First-principles data

NbTiC<sub>2</sub> (No. 123) was studied in DFT (PBE), where its volume equals 10.7 Å3/atom.
Within PET-OMat-S (machine-learned potential), 14H-SiC (P3m1) (+3% biaxial strain in the (0001) plane) is found to have a volume of 11.1 Å3/atom. In the lab, unstrained SiC (P3m1) shows a volume of 10.35 Å³/atom (diffraction).
TaMoS4 (P-6m2) (+2.4% biaxial strain in the (0001) plane) was studied in PBE+D3(BJ), where its volume equals 18.8 Å3/atom.
Within DFT (PBEsol), Mo<sub>6</sub>BC<sub>3</sub> (No. 38) is found to have a volume of 10.9 Å3/atom.
Ba-122 (BaFe<sub>2</sub>As<sub>2</sub>) (+2% uniaxial strain along [110]) was studied in PET-OMat-S (machine-learned potential), where its volume equals 20.3 Å3/atom. Measurements on unstrained BaFe2As2 (I4/mmm) find a volume of 20.43 Å³/atom (293 K, diffraction).
Within MACE-MPA-0 (machine-learned potential), RhCo3 (Cmmm) is found to have a volume of 12.0 Å3/atom.
RbPdCoF<sub>5</sub> (No. 74) was studied in PBE+U, where its volume equals 16.9 Å3/atom.
Within r2SCAN+D3(BJ)-ATM, ordered MoS<sub>0.5</sub>Se<sub>1.5</sub> (No. 187) is found to have a volume of 20.1 Å3/atom.
Ni<sub>3</sub>Cu<sub>3</sub>Sn<sub>2</sub> (No. 25) (+0.5% uniaxial strain along [001]) was studied in DFT (PBEsol), where its volume equals 13.1 Å3/atom.
ordered Cd<sub>0.75</sub>Zn<sub>0.25</sub>S (No. 156) was studied in rev-vdW-DF2, where its volume equals 24.4 Å3/atom.
Within DFT (PBE), L10 NiFe (-0.75% uniaxial strain along [001]) is found to have a volume of 11.3 Å3/atom. In the lab, unstrained NiFe (P4/mmm) shows a volume of 11.49 Å³/atom (diffraction).
Ba2RuNbO6 (P4/mmm) (+1.5% biaxial strain in the (110) plane) was studied in DFT-LDA, where its volume equals 13.0 Å3/atom.
PbSnO3 (Cmcm) was studied in r2SCAN+rVV10, where its volume equals 13.9 Å3/atom. In experiments on PbSnO3 (Fd-3m), the volume is 15.39 Å³/atom (diffraction).
NiAs-type SnCu (-1.5% uniaxial strain along [0001]) was studied in DFT-LDA, where its volume equals 17.6 Å3/atom. In experiments on unstrained SnCu (P63/mmc), the volume is 19.33 Å³/atom (diffraction).
MoRuNi<sub>2</sub> (No. 47) was studied in DFT (PBEsol), where its volume equals 12.3 Å3/atom.
Within DFT (PBE), ordered Sn<sub>0.2</sub>Si<sub>0.8</sub>C (No. 8) is found to have a volume of 11.5 Å3/atom.
Zr2Nb3N5 (R-3m) (at 20 GPa) was studied in r2SCAN meta-GGA, where its volume equals 10.6 Å3/atom.
MgZn<sub>2</sub>O<sub>3</sub> (No. 156) was studied in PET-OMat-S (machine-learned potential), where its volume equals 12.3 Å3/atom.
Bi2Te3 (R-3m) (+1.6% biaxial strain in the (0001) plane) was studied in r2SCAN+D3(BJ)-ATM+SOC, where its volume equals 35.4 Å3/atom. Experimentally, unstrained Bi2Te3 (R-3m) has a volume of 33.87 Å³/atom (diffraction).
Within PBE+D3, PbGeCS (P3m1) (-1% biaxial strain in the (0001) plane) is found to have a volume of 20.5 Å3/atom.
Within DFT (PBE), beta-Si<sub>3</sub>N<sub>4</sub> (No. 176) (+0.5% uniaxial strain along [0001]) is found to have a volume of 10.7 Å3/atom. As measured, unstrained Si3N4 (P63/m) has a volume of 10.40 Å³/atom (295 K, diffraction).
TaSTe (No. 187) was studied in PBE+D3(BJ), where its volume equals 21.5 Å3/atom.
Within MACE-MPA-0 (machine-learned potential), PbZnSTe (No. 160) is found to have a volume of 30.8 Å3/atom.
WN (P63mc) was studied in WC, where its volume equals 11.6 Å3/atom. As measured, WN (P-6m2) has a volume of 10.23 Å³/atom (diffraction).